DFT results

| compound | symmetry | system | measured | functional | atomic volume [Å3/atom] |
|---|---|---|---|---|---|
| MgZnGeSb2 | P-6m2 | - | - | DFT-LDA | 25.6 |
| pre-perovskite PbTiO3 | I4/m | +2.4% biaxial strain in the (001) plane | unstrained PbTiO3 (I4/m): volume 14.65 Å³/atom (293 K, diffraction) | r2SCAN meta-GGA | 15.3 |
| MgCo3Al8O16 | P-4m2 | - | - | PBE+U | 9.8 |
| LaCeH6 | R-3m | -1.2% biaxial strain in the (11-20) plane | - | PET-OMat-S (machine-learned potential) | 10.3 |
| NaAu7O4 | C2/m | - | - | DFT (PBE) | 18.5 |
| Cd5ZnS6 | R3 | - | - | WC | 23.9 |
| Cs2LiSbBr6 | P4/mmm | - | - | SevenNet-0 (machine-learned potential) | 37.5 |
| Pb2SnTiO6 | P2_1/c | +3% isotropic strain within the (001) plane | - | PET-OMAD-S (machine-learned potential) | 13.2 |
| WNb2 | P-3m1 | - | - | DFT (PBE) | 17.3 |
| gallium(III) phosphide | R-3m | external pressure of 12 GPa | GaP (F-43m) at ambient pressure: volume 20.24 Å³/atom (diffraction) | MACE-MPA-0 (machine-learned potential) | 18.3 |
| Ru5Rh | P-3m1 | +1.2% isotropic strain within the (0001) plane | - | PET-OMat-S (machine-learned potential) | 14.0 |
| Ag2InSb | P4/mmm | - | - | PET-OMat-S (machine-learned potential) | 22.2 |